First-principles data

When rocksalt SnTe (-1.5% [001] uniaxial strain) is calculated with DFT (LDA), the cell volume per atom is 30 Å3/atom. In the lab, unstrained SnTe (Fm-3m) shows a volume of 31.55 Å³/atom (diffraction).
We ran PET-OMat-S (machine-learned potential) on ZrRhPdCu in Pmmm, #47 and found that its cell volume per atom is 15 Å3/atom.